We ran PET-OMat-S (machine-learned potential) on MoNiGeSi (P2₁/m, monoclinic) (remark: without LO-TO splitting) and found that its highest optical phonon frequency at Γ is 408 cm^-1.
We ran GFN1-xTB (tight binding) on GaB3N2As2 (P3m1) (remark: without LO-TO splitting) and found that its highest optical phonon frequency at Γ is 918 cm^-1.
When SnBiSbTe₄ (I-4m2, tetragonal) is calculated with LDA (remark: without LO-TO splitting), the highest optical phonon frequency at Γ is 110 cm^-1.
We ran PBE on rock-salt PbSe (Fm-3m, cubic) (remark: without LO-TO splitting) and found that its highest optical phonon frequency at Γ is 39 cm^-1. Experiment gives it a zone-centre TO phonon of 5.4 meV (far-infrared reflection).
We ran PBEsol on ordered Cd₀.₂Hg₀.₄Zn₀.₄Te (Imm2, orthorhombic) (+0.75% uniaxial strain along [100]) (remark: without LO-TO splitting) and found that its highest optical phonon frequency at Γ is 176 cm^-1.
When WMoO6 (P4/mmm) is calculated with PET-OMAD-S (machine-learned potential) (remark: without LO-TO splitting), the highest optical phonon frequency at Γ is 934 cm^-1.
When Ga₃AsP₂O₁₂ (C2, monoclinic) (+1.6% biaxial strain in the (100) plane, other dimensions held) is calculated with PBEsol (remark: without LO-TO splitting), the highest optical phonon frequency at Γ is 1155 cm^-1.
When TiSi₂O₆ (C2, monoclinic) (+1.5% biaxial strain in the (001) plane, other dimensions held) is calculated with PET-MAD-S 1.6 (machine-learned potential) (remark: without LO-TO splitting), the highest optical phonon frequency at Γ is 1066 cm^-1.
When the manganese iron germanide MnFe₂Ge (Fm-3m, cubic) is calculated with PBE (remark: not the ground state; without LO-TO splitting), the highest optical phonon frequency at Γ is 264 cm^-1.
When zinc-blende SiC (+2% uniaxial strain along [001]) is calculated with GFN1-xTB (tight binding) (remark: without LO-TO splitting), the highest optical phonon frequency at Γ is 681 cm^-1. Measurements on unstrained SiC (3C (zinc blende), F-43m) find a highest zone-centre phonon of 797.5 cm⁻¹ (292 K, FTIR reflectance).
When auricupride (AuCu₃) is calculated with PBEsol (remark: without LO-TO splitting), the highest optical phonon frequency at Γ is 225 cm^-1.
We ran PET-OMat-S (machine-learned potential) on ordered Zr₀.₈Ti₀.₂N (C2/m, monoclinic) (remark: without LO-TO splitting) and found that its highest optical phonon frequency at Γ is 521 cm^-1.
When Ge3Si (R3m) (-2.25% biaxial strain in the (0001) plane, other dimensions held) is calculated with GFN1-xTB (tight binding) (remark: without LO-TO splitting), the highest optical phonon frequency at Γ is 354 cm^-1.
We ran MACE-MPA-0+D3(BJ) (machine-learned potential) on ordered Mg₀.₂₅Zn₀.₇₅S (P3m1, trigonal) (+3% biaxial strain in the (0001) plane) (remark: without LO-TO splitting) and found that its highest optical phonon frequency at Γ is 354 cm^-1.
When rutile SnO₂ is calculated with r2SCAN (remark: without LO-TO splitting), the highest optical phonon frequency at Γ is 765 cm^-1. As measured, SnO2 (P42/mnm) has a highest zone-centre phonon of 773 cm⁻¹ (rutile (cassiterite), Raman).
We ran PET-MAD-S 1.6 (machine-learned potential) on cubic CdTe (remark: without LO-TO splitting) and found that its highest optical phonon frequency at Γ is 132 cm^-1. Experimentally, it has a highest zone-centre phonon of 141 cm⁻¹ (Raman scattering).